compound  symmetry  case  theory  volume [Å³/atom]  lab value
Ti₂Si₅C₇  R3m, No. 160  -  r²SCAN  11  -
Zr2Fe2GeSb  I-42d  spins ferromagnetic  r²SCAN  19  -
K2NiF4-type calcium orthogermanate  I4/mmm, No. 139  -1.5% biaxial strain in the (001) plane  revTPSS  12  unstrained Ca2GeO4 (Pnma): volume = 14.46 Å³/atom (295 K, diffraction)
C10H10Br4  P21/c  at 2 GPa  MACE-MPA-0+D3(BJ) (machine-learned potential)  12  C10H10Br4 (P21/c) at ambient pressure: volume = 12.87 Å³/atom (298 K, diffraction)
MgCdHgTe3  C2221  -  SG4  34  -
TaSe₅  Cmcm, No. 63  at 4.5 GPa  HSE06+D3(BJ)  20  -
Ca2MgSe3  Immm  -  PET-OMat-S (machine-learned potential)  25  -
RuMn₃Ti₄  Pmmm, No. 47  -0.8% biaxial strain in the (001) plane  PET-OMat-S (machine-learned potential)  14  -
post-aragonite calcium carbonate  -  -  PBEsol  10  CaCO3 (R-3c): volume = 12.25 Å³/atom (diffraction)
NiRh₂Cs₂S₄  Fmmm, No. 69  -  PET-OMat-S (machine-learned potential)  26  -
ZnNi₆Fe  P4/mmm, No. 123  -  r²SCAN  11  -
VRaSeO₆  P312, No. 149  at 6 GPa  PBEsol  14  -
Au₂AgK₂FrAs₂  C2/m, No. 12  -  PBEsol  28  -
NiAs-type barium monoxide  -  at 8 GPa  PET-OMAD-S (machine-learned potential)  18  -
IrPbBaGe₂  I4mm, No. 107  -  PBEsol  23  -
MoCrN₂  P3̄m1, No. 164  -  r²SCAN  9  -
K4OBr2  I4/mmm  +2% uniaxial strain along [110]  PBEsol  31  unstrained K4OBr2 (I4/mmm): volume = 31.25 Å³/atom (diffraction)
Sc3Co4Si4  Immm  -  GAM  13  -
Al₂CoIr₂VTi₂  P4̄m2, No. 115  P-4m2 order with 100% unlike pairs  PET-OMat-S (machine-learned potential)  14  -
ordered In₀.₇₅Al₀.₂₅As₀.₅Sb₀.₅  P3m1, No. 156  -  MS0  30  -
hexagonal Re₂U  -  +3% uniaxial strain along [0001]  PBEsol  18  unstrained Re2U (P63/mmc): volume = 18.24 Å³/atom (diffraction)
Cd₇Ru₃  Im3̄m, No. 229  -  SevenNet-0 (machine-learned potential)  22  -
ordered In₀.₅Ga₀.₅TaO₄  Cm, No. 8  -  HSE06  13  -
ferroelectric lithium tantalate  -  -  r²SCAN  11  volume = 10.57 Å³/atom (293 K, diffraction)
Al₇PN₂Sb₄  R3m, No. 160  -  PBEsol  22  -
Pb2CaNAs  P4/mmm  -  r²SCAN  24  -
Al2Se3  Pna21  at 1.5 GPa  PBEsol  21  Al2Se3 (Cc) at ambient pressure: volume = 24.63 Å³/atom (diffraction)
CuAg₂Li₃  Amm2, No. 38  -3% biaxial strain in the (001) plane  MACE-MPA-0 (machine-learned potential)  15  -
SnIn₂  Fm3̄m, No. 225  -  PET-MAD-S 1.6 (machine-learned potential)  31  -
ordered SrZr₀.₅Ti₀.₅O₃  P4/mmm, No. 123  -  r²SCAN  13  -
GaNb₄C₂  R3̄m, No. 166  -2% uniaxial strain along [11-20]  PBEsol  14  -
Nb3Mo13  Amm2  -0.8% biaxial strain in the (001) plane  HSE06  16  -